Calculated properties

* NiSi2 (space group Fm-3m), -4.5% uniaxial strain along [001], other dimensions held: PET-OMAD-S (machine-learned potential) frequency of the lowest Γ-point optical mode (negative values denote imaginary frequencies) 329.4 1/cm
* CoNiF4 (space group Cmmm): DFT-PBEsol (remark: doubtful: it includes the strain energy of another functional's geometry) ΔH_f -1.61 eV/atom
* Sn2SSe (space group Pmn21), -1.5% biaxial strain parallel to (010): rev-vdW-DF2 longest S bond length in the first coordination shell 2.703 Å, relative change in the (010) interplanar spacing 0.775 %
* Ga2PAs (space group P3m1), [11-20], [1-100] shear strain component = +4.5%: PBEsol+D3 theoretical band gap E_g 0.69 eV; vs lab value: unstrained Ga2PAs (alloy, F-43m): band gap 2.0 eV (300 K)
* RbFePBr (space group Cc), +3% uniaxial strain along [001]: DFT-PBE (remark: doubtful) cell volume per atom 29.6 A^3/atom
* ScInN2 (space group R-3m): DFT-PBE unit cell dimension a 3.286 Å, cell parameter along the c axis 15.77 Å, crystallographic density D_x 6.347 g cm⁻³, mean NN distance 2.288 Å, shortest center-to-vertex distance in the N coordination polyhedron 2.268 Å, longest N bond length in the first coordination shell 2.348 Å
* wurtzite gallium nitride (space group P63mc), +3% biaxial strain parallel to (0001): DFT-PBE elastic strain energy 24.27 meV/atom, avg. in-plane stress (+ = tension) 10.55 GPa
* TiZrHf2S8 (space group P2/m), +4.5% uniaxial strain parallel to [010]: PBE+D3(BJ) cell volume per atom 21.4 A^3/atom
* NbTaNa2O6 (space group R3), under biaxial strain of +2% in the (0001) plane, other dimensions fixed: DFT-r2SCAN elastic strain energy 8.456 meV/atom, avg. in-plane stress (+ = tension) 5.627 GPa
* Ba2HfPbO6 (space group P4/mmm): DFT-PBEsol (remark: doubtful) reciprocal of the direction-averaged inverse hole effective mass 0.571 m_0
* Ga2B3N3Sb2 (space group Cm): DFT-PBE mean radius of the first coordination shell around the antimony site 2.328 Å
* Al6Sb5As (space group Pm), +3% uniaxial strain along [100]: PET-MAD-S 1.6 (machine-learned potential) cell volume per atom 28.8 A^3/atom
* Ge5Si (space group Imm2), -2% uniaxial strain parallel to [100]: GW (G0W0@PBEsol) theoretical min. direct gap 1.254 eV
* FeTeS (space group Pmn21): DFT-PBEsol (remark: without LO-TO splitting) highest-frequency Γ mode without LO–TO splitting 362 1/cm
* Lu6ZnGeC2 (space group P4/mmm), on the lattice of Lu6ZnSnC2: revPBE average DOS within approximately ±0.2 eV of the Fermi level 0.387 states/eV per atom
* NiW2 (space group Fm-3m): r2SCAN+rVV10 average DOS within approximately ±0.2 eV of the Fermi level 1.194 states/eV per atom, average Fermi velocity 4.009 10⁵ m/s